Simulation summary

La3Pt3Ni (Imm2, no. 44), (100) face, 10.1 Å film | HSE12s | theoretical Eg: 0.00 eV
Cu2HfSSe2 (C2/m), (001) surface, 13.3 Å film | HSE06 hybrid DFT | theoretical Eg: 1.44 eV
In3Te (Pnma, no. 62) | HSE06 hybrid DFT | theoretical Eg: 0.00 eV
ZrSnS2Se2 (C2/m, no. 12), free-standing 2D crystal, 1 layer | r2SCAN+D3(BJ) | theoretical Eg: 0.34 eV
WTiSiGe3 (C2, no. 5), (100) face, 4.2 Å film | GGA-PBEsol | theoretical Eg: 0.00 eV
Ti2NbMo3 (Amm2), (010) surface, 6.5 Å film | HSE06 hybrid DFT | theoretical Eg: 0.00 eV
AgCo4MnSe8 (F-43m, no. 216) | sX-LDA | theoretical Eg: 0.00 eV
Rb2MgCdF6 (Fm-3m), (110) surface, 6.0 Å film | r2SCAN+D3(BJ)-ATM | theoretical Eg: 3.59 eV
Au4Ag3In2, (001)-cut slab, about 8 Å thick (on the ordered crystal's own axes) | GGA-PBEsol | theoretical Eg: 0.00 eV
Ba3FeTaNbO9 (P3m1, no. 156) | PBEsol+SOC | theoretical Eg: 0.00 eV
Sc3BiSeS5 (P21/m, no. 11) | r2SCANh | theoretical Eg: 2.34 eV
Fe2Pt3Ni4 (C2/m, no. 12) | HSE12 (remark: doubtful: the cell isn't fully relaxed) | theoretical Eg: 0.00 eV
AuO (I41/a), (110) surface, 7.2 Å film | HSE06 hybrid DFT | theoretical Eg: 0.33 eV
Au4Ag (C2/m, no. 12), (110) face, 10.3 Å film | HSE06 hybrid DFT | theoretical Eg: 0.00 eV
CaBiO2Br (P21/m, no. 11) | r2SCAN50 | theoretical Eg: 6.95 eV
Co3Pd3HfGe4 (Pm, no. 6) | HISS | theoretical Eg: 0.00 eV
Ti8N3O2 (C2/m, no. 12), (110) face, 15.1 Å film | r2SCAN meta-GGA | theoretical Eg: 0.00 eV
Mg4Ag5Zn, (110) film, about 9 Å thick, with Al for the outermost Mg | HSE12s | theoretical Eg: 0.00 eV
CoPtCuAl5 (P4mm, no. 99), (110) face, 4.0 Å film | HSE06 hybrid DFT | theoretical Eg: 0.00 eV
Mn2TiSe4 (Cm, no. 8), (010) face, 5.2 Å film | HISS (remark: doubtful: the cells may be in different spin or electronic states, so their differences needn't come from the stated change) | theoretical Eg: 0.92 eV
TaAuAg (P4/nmm) | HSE06 hybrid DFT | theoretical Eg: 0.00 eV
Ag2GeSSe2 (Cmc21), (100) surface, 12.1 Å film | HSE06 hybrid DFT | theoretical Eg: 1.71 eV
TiGeO4 (I-4m2, no. 119), (100) face, 3.7 Å film | HSE06 hybrid DFT | theoretical Eg: 5.34 eV
ordered In0.8Al0.2N (I-4m2, no. 119), (100) face, 6.9 Å film | SCAN (remark: doubtful: the cells may differ in a second way, such as a distortion that only some of them made, so their differences needn't come from the stated change) | theoretical Eg: 0.80 eV
La3CoAl3Sn2 (P-62m, no. 189), (10-10) face, 6.4 Å film | vdW-DF-C09 | theoretical Eg: 0.00 eV
Ti3TaMn2 (P4/mmm, no. 123) | HSE06 hybrid DFT | theoretical Eg: 0.00 eV
ordered Ta0.5Nb0.5C (I41/amd, no. 141), (001) face, 6.7 Å film | HSE06 hybrid DFT | theoretical Eg: 0.00 eV
Y3Pt2Ni (P21/m, no. 11), (100) face, 10.9 Å film | HSE06 hybrid DFT | theoretical Eg: 0.00 eV
Y2CuAl3 (P63/mmc), (10-10) surface, 9.5 Å film | HSE06 hybrid DFT | theoretical Eg: 0.00 eV
HfTiSnS6 (Cm) | r2SCAN0 | theoretical Eg: 2.22 eV
arsenopyrite-type FeAsSe, (010) face, 8.7 Å film | HSE06 hybrid DFT | theoretical Eg: 0.27 eV [observed: bulk FeAsSe (P21/c): band gap 0.6 eV (Arrhenius slope of resistivity)]
Ba2SnTe3 (C2/c, no. 15), (001) face, 4.5 Å film | HSE06 hybrid DFT | theoretical Eg: 1.43 eV